| Compound | Symmetry | Case | expt. | Method | Remark | Result |
|---|---|---|---|---|---|---|
| LuInN2 | P3m1 | - | - | DFT (LDA) | - | C33 123.0 GPa; C44 51.45 GPa; Voigt-Reuss-Hill Poisson ratio ν_VRH 0.361; longitudinal wave velocity of the polycrystalline aggregate 4.674 km s⁻¹; v_t (polycrystal) 2.182 km s⁻¹; elastic Debye temperature θ_D 294.1 K |
| WZ indium arsenide | - | - | InAs (F-43m): volume 27.79 Å³/atom (diffraction) | DFT (PBEsol) | - | atomic volume 28.1 Å3/atom |
| tin dioxide (SnO2) | P3121 | - | SnO2 (P42/mnm): static permittivity 13 (298 K) | DFT (PBE) | - | ε(0) 7.6 |
| VIr2NiSi4 | Pm | same cell size and shape as TiIr2NiSi4 | - | PW91 | - | DOS near E_F (about ±0.2 eV) 0.493 states/eV per atom |
| silver copper sulfide (AgCuS) | Cmcm | +1.2% [100] uniaxial strain | unstrained AgCuS (room-temperature orthorhombic (beta), Cmc21): band gap 0.9 eV (optical diffuse reflectance) | HSEsol | - | computed VBM–CBM gap 1.22 eV |
| Dy8Fe2Rh3B12 | C2/m | - | - | DFT (PBE) | - | unit cell dimension a 27.80 angstrom; unit-cell edge length b 3.603 angstrom; cell length c 7.331 angstrom; β angle of the conventional unit cell 105.2 degrees |
| NbO2 | - | sheet, +1.6% uniaxial strain along a shortest lattice vector, other dimensions held | - | rev-vdW-DF2 | doubtful: the cells may differ in a second way, such as a distortion that only some of them made, so their differences needn't come from the stated change | DOS near E_F (about ±0.2 eV) 0.664 states/eV per atom; energy difference ΔE with respect to the unstrained lattice 2.698 meV atom⁻¹; uniaxial stress (tension positive) 2.795 N/m |
| Br2Cl3F3 | Cm | - | - | PET-MAD-S 1.6+D3(BJ) (machine-learned potential) | without LO-TO splitting | top zone-centre optical mode 547 1/cm |
| Hf3ZrS3Se5 | P3m1 | - | - | PBE+D3(BJ) | - | atomic volume 23.2 Å3/atom |
| Cs2Ni3MnF12 | R-3m | - | - | PBE+U | - | heat of formation -2.60 eV atom⁻¹ |
| Si4Ge5C | R3m | - | - | PET-MAD-S 1.6 (machine-learned potential) | - | C44 49.38 GPa |
| CoIrSi4 | P4/mmm | same cell size and shape as CoNiSi4 | - | DFT (PBE) | - | mean nearest-neighbor separation 2.289 angstrom; ⟨d⟩ from the Ir site to its 8 NNs 2.396 angstrom |